Calculated properties

| compound | space group | method | result | measured |
|---|---|---|---|---|
| trigonal Te | P3121 | OFR2 | cell parameter a 4.396 Å; lattice parameter c 5.926 Å | a = 4.45, c = 5.92 Å (hexagonal) |
| NaV2O4 | C2/c | rev-vdW-DF2 | cell parameter a 11.930 Å; lattice parameter b 5.603 Å; lattice parameter c 4.886 Å; β 105.92 ° | - |
| Tl2Hg3Se4 | C2/c | BEEF-vdW | cell parameter a 12.771 Å; lattice parameter b 7.060 Å; lattice parameter c 14.491 Å; β 113.24 ° | - |
| rock-salt lithium hydride | - | HSE06 | cell parameter a 3.988 Å | a = 4.083 Å (298 K, X-ray diffraction) |